| formula | symmetry | case | observed | theory | volume [Å³/atom] |
|---|---|---|---|---|---|
| BaPbUCoO6 | P4/nmm | - | - | SevenNet-0 (machine-learned potential) | 15.4 |
| tetragonal SnBe2GeSb4 | I-4, no. 82 | - | - | MACE-MPA-0 (machine-learned potential) | 27.2 |
| monoclinic YZr2Se4 | P2/m, no. 10 | - | - | r²SCAN | 24.6 |
| rhombohedral FeBi2TiO6 | R-3, no. 148 | - | - | PET-OMat-S (machine-learned potential) | 13.0 |
| monoclinic Cu3Ag5 | P2/m, no. 10 | +0.8% equibiaxial strain in (001) | - | EAM (force field) | 15.2 |
| tetragonal Pb2SnSi13 | P-42m, no. 111 | - | - | GGA-PBEsol | 22.8 |
| monoclinic SbGaCl6 | C2, no. 5 | - | SbGaCl6 (P21/c): volume = 29.48 Å³/atom (diffraction) | r2SCAN+D3(BJ) | 26.2 |
| Au2Si | Fm-3m | - | - | OFR2 | 17.6 |
| monoclinic Tl5Ir2 | C2/c, no. 15 | - | - | r²SCAN | 23.7 |
| double perovskite CoCa2TeO6 | - | magnetic ordering: ferromagnetic | - | r²SCAN | 11.8 |
| tetragonal NiTiSrAs2 | I-4m2, no. 119 | - | - | MACE-MPA-0 (machine-learned potential) | 20.6 |
| rhombohedral In3Te2 | R-3m, no. 166 | under 3 GPa | - | PET-MAD-S 1.6 (machine-learned potential) | 28.5 |
| tetragonal PdN2F14 | I4/m, no. 87 | +4.5% equibiaxial strain in (001) | - | DFT-LDA | 10.9 |
| hexagonal Sn4Co6ZrSi2 | P-6m2, no. 187 | - | - | GGA-PBEsol | 14.3 |
| orthorhombic ZnHgCd2Se4 | Amm2, no. 38 | - | - | PET-OMat-S (machine-learned potential) | 28.5 |
| Ir7Ag | Fm-3m | - | - | MACE-MPA-0 (machine-learned potential) | 14.6 |
| triclinic C6H6AlIO2 | P-1, no. 2 | - | - | HSE06+D3 | 12.5 |
| V7Ru | Im-3m | - | - | GGA-PBEsol | 12.9 |
| cubic U | Im-3m, no. 229 | - | volume = 22.03 Å³/atom (diffraction) | HSE | 19.3 |
| orthorhombic PbFeGe | Ima2, no. 46 | - | - | GGA-PBEsol | 17.4 |
| triclinic C8H6Br4 | P-1, no. 2 | - | volume = 14.70 Å³/atom (100 K, diffraction) | r2SCAN+D4 | 14.7 |
| cubic RhSrRbF6 | F-43m, no. 216 | - | - | WC | 14.5 |
| tetragonal CuRuMg2 | P4/mmm, no. 123 | +2% equibiaxial strain in (110) | - | HSE | 15.3 |
| CuZr | Cm | - | - | PET-MAD-S 1.6 (machine-learned potential) | 17.5 |